LiMgGa<sub>10</sub>O<sub>16</sub> in C222<sub>1</sub>, wavelength: 633, thickness: 10 by r²SCAN → reflectivity difference ΔR between polarisations at λ = 633 nm 0 points, mean absorption cross section per unit volume of a small sphere in water at wavelengths from 400 to 700 nm 1.0 μm² per μm³, mean absorption cross section per unit volume of a small sphere in water at wavelengths from 700 to 1350 nm 24.7 μm² per μm³, avg. imaginary dielectric constant from band-to-band transitions (800–2500 nm) 0.2
La6Mg2P3S4 in R-3m by r2SCAN+rVV10 → net spin moment 0.00 μB/atom
cadmium peroxide in P4<sub>2</sub>/mnm by r²SCAN → clamped-ion permittivity ε<sub>∞</sub> computed with the r2SCAN functional 4.16
CsInWO<sub>4</sub>BrCl in Cmce by HSE06 → average volume per atom 24.3 Å^3/atom
Sc<sub>4</sub>Pd in I4/mmm by r2SCAN+rVV10 → current spin polarization P (majority minus minority) 0.00 %, v<sub>F</sub> (rms) 3.07 10⁵ m/s, lowest Drude plasma frequency in any crystal direction 1.15 eV, ρ<sub>0λ</sub> 23.0 10⁻¹⁶ Ω m², resistivity × electron MFP, best axis 16.6 10⁻¹⁶ Ω m², resistivity times electron mean free path along the axis where the product is largest 102.3 10⁻¹⁶ Ω m²
Cd<sub>2</sub>Si<sub>3</sub>Se<sub>6</sub>S<sub>2</sub> in P2 by HSE06 → calculated smallest direct gap 3.12 eV
BaZn2Ga2N4 in P42/m, temperature: 300 by HSE06 → lattice thermal conductivity along the c axis at 300 K (BTE, HSE06) 9.98 W/m-K
PbSiF6 in P-1 by HSE06 → calculated band gap 7.59 eV
Ca<sub>2</sub>BiTaO<sub>6</sub> in P2<sub>1</sub> by r²SCAN → formation energy from the elements -2.81 eV per atom
Ta<sub>2</sub>FeCoSnSb in R3m, temperature: 300 by HSE06 → HSE06 BTE lattice thermal conductivity κ<sub>L</sub> in the best-conducting direction at 300 K 24.29 W/m-K, isotopically pure mean κ<sub>L</sub> at 300 K (HSE06, BTE) 24.58 W/m-K, four-phonon scattering fraction for heat-carrying phonons at 300 K (BTE, HSE06) 2.9 %, phonon mean free path at 50% cumulative lattice thermal conductivity at 300 K (BTE, HSE06) 64.7 nm, lattice thermal conductivity along the a axis at 300 K from the Boltzmann transport equation with HSE06 24.29 W/m-K, lattice contribution to the thermal conductivity along b at 300 K (Boltzmann transport, HSE06 hybrid functional) 24.29 W/m-K
CuRhO2 in P63/mmc by r2SCAN+U → net spin moment 0.00 μB/atom
GaSeCl in Pmn21 by HSE06+D3 → calculated smallest direct gap 3.91 eV, theoretical density 4.05 g/cm3, energy relative to the most stable decomposition products -30 meV atom⁻¹ [expt.: GaSeCl (phase not stated): density = 3.54 g/cm³]
Ga2Al3SeI9 in P1 by HSE06 → calculated smallest direct gap 4.22 eV
Li<sub>2</sub>Mg<sub>4</sub>Si<sub>2</sub>Te in P-3m1 by HSE06+D3 → formation energy from the elements -0.49 eV per atom
ordered Ba<sub>0.5</sub>Sr<sub>0.5</sub>MnO<sub>3</sub> in P6<sub>3</sub>/mmc by r2SCAN+U → theoretical density 5.86 g/cm3, energy relative to the most stable decomposition products 2 meV atom⁻¹
LiVO3 in P21/c by r2SCAN, of the electrons alone, at long wavelengths → birefringence 0.196, optical index n 1.905
AlTiO3 in R32 by HSE06 → calculated smallest direct gap 1.23 eV
In<sub>3</sub>Al<sub>2</sub>BiSb<sub>4</sub> in R3m by r²SCAN → clamped-ion permittivity ε<sub>∞</sub> computed with the r2SCAN functional 13.06
KNaRuOsO<sub>6</sub> in R-3 by r2SCAN+rVV10 → position of the strongest IR band 487 1/cm, integrated intensity of the strongest infrared band 7725 km/mol per formula unit, summed intensity of all IR-active modes per unit volume 84.31 km/mol per Å³, strongest IR peak intensity normalized to the sum of all IR intensities 69 %, highest zone-centre vibrational wavenumber excluding the longitudinal-optical (LO) shift 651 1/cm
Ba<sub>2</sub>Pb<sub>3</sub>O<sub>8</sub> in C2/m by r²SCAN → average volume per atom 17.8 Å^3/atom
SbSiTe3 in R-3, carriers: electrons, per-atom: 0.05 by r²SCAN → superconducting critical temperature T<sub>c</sub> with 0.05 added electrons per atom in r2SCAN 9.8 K, T<sub>c</sub> (anisotropic, r2SCAN, 0.05 e⁻/atom doping) 10.1 K, electron-phonon coupling strength calculated with r2SCAN for 0.05 added electrons per atom 1.59, r2SCAN logarithmically averaged phonon energy ħω_log with 0.05 added electrons per atom 6.1 meV
FeTi<sub>6</sub>TaO<sub>16</sub> in C2/m by r2SCAN+U, with PBEsol+U's ε∞ → ε<sub>s</sub> 159.4
AgMg<sub>2</sub>AlS<sub>4</sub> in I-42m, (102) slab by r²SCAN → surface energy 0.66 J/m²
Cu<sub>2</sub>HgGeSeS<sub>3</sub> in Cm by HSE06 → calculated smallest direct gap 0.94 eV
AuInSiTe<sub>4</sub> in P222 by strained cells' stresses (r2SCAN) → longitudinal modulus C<sub>L</sub> as entered in AMSET 55 GPa
Li<sub>2</sub>Ca<sub>2</sub>N in R-3m by r2SCAN+rVV10 → formation energy from the elements -0.52 eV per atom
V<sub>3</sub>B<sub>4</sub> in P4<sub>2</sub>/nmc by r²SCAN → K<sub>0</sub> 294 GPa
CaCu<sub>2</sub>Ga<sub>8</sub> in I4/mmm, (105) slab by r²SCAN → workfunction 4.30 eV
Cu3Mg2TaO6 in C2/m, temperature: 300 by Boltzmann equation in PET-MAD, on a structure that the potential relaxed and DFT didn't → off-diagonal share of the lattice thermal conductivity at 300 K in an MLIP-based BTE calculation 5.95 %, proportion of heat-carrying phonon scattering due to 4-phonon interactions at 300 K (Peierls-Boltzmann equation, machine-learning force field) 19.2 %, phonon MFP at 50% of cumulative κ<sub>L</sub> at 300 K from the Boltzmann transport equation with an MLIP 13.9 nm, lattice thermal conductivity along the a axis at 300 K from the Boltzmann transport equation with a machine learning interatomic potential 4.44 W/m-K, κ<sub>L</sub> along b at 300 K (BTE, MLIP) 3.08 W/m-K, κ<sub>L</sub> along c at 300 K (MLIP-BTE) 8.27 W/m-K
TlScO<sub>3</sub> in R3c, (01-12) slab by r²SCAN (remark: may be polar) → surface energy 1.15 J/m²
arsenic triselenide in Ia-3 by r2SCAN+rVV10 → formation energy from the elements -0.04 eV per atom [expt.: As2Se3 (P21/c): formation enthalpy = -85.9 kJ/mol (at 298 K, by fluorine combustion calorimetry)]
AlRhO<sub>3</sub> in C2/m by r²SCAN → theoretical density 5.60 g/cm3, energy relative to the most stable decomposition products 91 meV atom⁻¹, E<sub>coh</sub> 5.54 eV per atom